First-principles data

r²SCAN run on Ta6VPt (Pm-3) finished: mean Bader effective charge QB of Ta = 0.32 e, mean Bader effective charge QB of V = 0.29 e, mean Bader effective charge QB of Pt = -2.22 e
r²SCAN run on LiRuO2 (Pnnm) finished: ε′(633 nm) = 5.0, absorptive part ε2 of the complex permittivity for 633 nm light = 9.4
r²SCAN run on BaVS3 (Pnma) finished: distance between the nearest vanadium and sulfur atoms = 2.14 Å, distance between the nearest barium and sulfur atoms = 3.24 Å
r²SCAN run on MgRh6P4 (P-6m2) finished: bulk elastic modulus = 222 GPa
r²SCAN run on Ti3Ta2Nb2 (C2/m) finished: ħω_p (intraband, unscreened) = 5.32 eV, lowest principal unscreened plasma frequency = 4.58 eV, lowest-energy plasmon = 13.69 eV, plasmonic quality factor −ε1/ε2 at 633 nm = 0.37, fraction of incident sunlight absorbed by an opaque specimen = 34 %, luminous transmittance T_lum for a 10 nm thin film = 32 %
r2SCAN+rVV10 run on CsTl2TiBr8 (P2/m) finished: distance between the nearest titanium and bromine atoms = 2.51 Å, dNN(Br–Br) = 2.91 Å, distance between the nearest thallium and bromine atoms = 3.21 Å, distance between the nearest cesium and bromine atoms = 3.79 Å
r²SCAN run on Ti3Sb (I4/mcm) finished: computed band gap Eg = 0.0 eV [measured: Ti3Sb (Pm-3n): band gap 0 eV (a metal, no gap)]
r²SCAN run on Ni3Ir (Pm-3m) finished: total DOS at the Fermi energy calculated with SOC = 1.37 per eV per atom, cohesive energy Ec including the spin-orbit interaction = 4.99 eV per atom
r²SCAN run on ZrTa3Co2 (Fmm2) finished: Zr 4d partial density of states at the Fermi level per eV per Zr atom = 0.77, Ta 5d partial density of states at the Fermi level per eV per Ta atom = 0.82, Co 3d partial density of states at the Fermi level per eV per Co atom = 0.65
r²SCAN run on SrNi3As2 (C2/m) finished: shear modulus G = 32.4 GPa, Young's modulus = 85.6 GPa, Poisson's ratio = 0.32, density = 6.91 g/cm³, incompressibility K = 79.7 GPa, universal elastic anisotropy (AU) = 2.4
HSE run on K2Fe(TeO4)2·2H2O (P-1) finished: computed band gap Eg = 1.7 eV
r2SCAN+rVV10 run on Sr5Au2N2 (C2/m) finished: distance between the nearest strontium and nitrogen atoms = 2.34 Å, dNN(Au–Au) = 2.74 Å
r2SCAN+rVV10 run on MoHS (P2_1/m) finished: plasma energy = 3.05 eV, rms electron group velocity at EF = 4.09 ×10⁵ m/s, resistivity–mean free path product (ρλ) = 24.0 ×10⁻¹⁶ Ω m², minimum plasma frequency = 0.93 eV, largest principal value of ωp = 4.11 eV, electrical resistivity times electron mean free path (ρ·λ) for transport along the best axis = 13.9 ×10⁻¹⁶ Ω m²
r²SCAN run on CaMg3In2 (C2/m) finished: Ca 3d partial density of states at the Fermi level per eV per Ca atom = 0.43, In 5s partial density of states at the Fermi level per eV per In atom = 0.067, In 5p partial density of states at the Fermi level per eV per In atom = 0.37
r²SCAN run on ZrNiAl-type LaPtSn finished: σ_abs/V for a small spherical nanoparticle in water at λ = 400–700 nm = 13 μm²/μm³, σ_abs/V for a small spherical nanoparticle in water at λ = 700–1350 nm = 3.5 μm²/μm³
r²SCAN run on CaLa2Pt (R3m) finished: calcium electric field gradient (Vzz) = 0.07 ×10²¹ V/m², ηQ(Ca) = 0.00, magnitude of e²qQ/h at the Ca site = 0.068 MHz, highest nuclear quadrupole resonance frequency of calcium = 0.015 MHz
r²SCAN run on RbCrIO6 (C2) finished: C44 = 14.1 GPa, C55 = 15.3 GPa, C66 = 18.8 GPa, C15 = 6.3 GPa, C25 = -6.4 GPa, C35 = 0.7 GPa
r²SCAN run on Ag2ZnSn (P4/mmm) finished: reflectance at 450 nm = 72 %, reflectance at 550 nm = 67 %, reflectance at 633 nm = 70 %, reflectance at 650 nm = 72 %
r²SCAN run on Sr2Pd4InAs3 (P-4m2) finished: ħω_p (intraband, unscreened) = 4.18 eV, lowest principal unscreened plasma frequency = 3.34 eV, lowest-energy plasmon = 13.02 eV, plasmonic quality factor −ε1/ε2 at 633 nm = 0.67, fraction of incident sunlight absorbed by an opaque specimen = 40 %, luminous transmittance T_lum for a 10 nm thin film = 49 %
r²SCAN run on Sr2ZnSi3 (Fmmm) finished: plasma energy = 3.20 eV, rms electron group velocity at EF = 4.70 ×10⁵ m/s, resistivity–mean free path product (ρλ) = 24.1 ×10⁻¹⁶ Ω m², minimum plasma frequency = 2.15 eV, largest principal value of ωp = 3.75 eV, electrical resistivity times electron mean free path (ρ·λ) for transport along the best axis = 18.8 ×10⁻¹⁶ Ω m²
r2SCAN+rVV10 run on NaPb2BiSe4 (P2/m) finished: magnitude of e²qQ/h at the Bi site = 163 MHz, highest nuclear quadrupole resonance frequency of bismuth = 27.1 MHz
r²SCAN run on Cu14ZnAl (Amm2) finished: mean Cu Bader volume = 12.0 Å^3, mean Zn Bader volume = 12.5 Å^3, mean Al Bader volume = 7.2 Å^3
r²SCAN run on FeAu2CrS4 (P-3m1) finished: net magnetization = 0.0 μ_B/atom
r²SCAN run on DyCu4Ag (F-43m) finished: shear modulus G = 43.0 GPa, Young's modulus = 116 GPa, Poisson's ratio = 0.34, density = 9.87 g/cm³, incompressibility K = 122 GPa, universal elastic anisotropy (AU) = 0.01
r²SCAN run on Y3Ag3SnS8 (R-3m) finished: distance between the nearest tin and sulfur atoms = 2.59 Å, distance between the nearest yttrium and sulfur atoms = 2.71 Å, distance between the nearest silver and sulfur atoms = 2.77 Å
r2SCAN+rVV10 run on NbI2Cl5 (I4mm) finished: net magnetization = 0.0 μ_B/atom
r2SCAN+rVV10 run on C12H16Cl3Cu3N4 (P-1) finished: me* = 8.90 m_0
r²SCAN run on Ni3Ga4 (Ia-3d) finished: imaginary part of the interband dielectric function at 3 eV = 10, imaginary part of the interband dielectric function at 5 eV = 12
r²SCAN run on RhCu2Sn4 (R-3m) finished: plasma energy = 6.26 eV, rms electron group velocity at EF = 9.07 ×10⁵ m/s, resistivity–mean free path product (ρλ) = 11.8 ×10⁻¹⁶ Ω m², minimum plasma frequency = 5.23 eV, largest principal value of ωp = 6.72 eV, electrical resistivity times electron mean free path (ρ·λ) for transport along the best axis = 10.2 ×10⁻¹⁶ Ω m²
r2SCAN+rVV10 run on TlCuZrTe3 (P2_1/m) finished: computed band gap Eg = 0.2 eV
HSE run on KCe2NbO6 (C2/m) finished: computed band gap Eg = 2.8 eV
r2SCAN+U run on NiNb2O6 (P1) finished: mean Bader effective charge QB of Ni = 1.40 e, mean Bader effective charge QB of Nb = 2.87 e, mean Bader effective charge QB of O = -1.19 e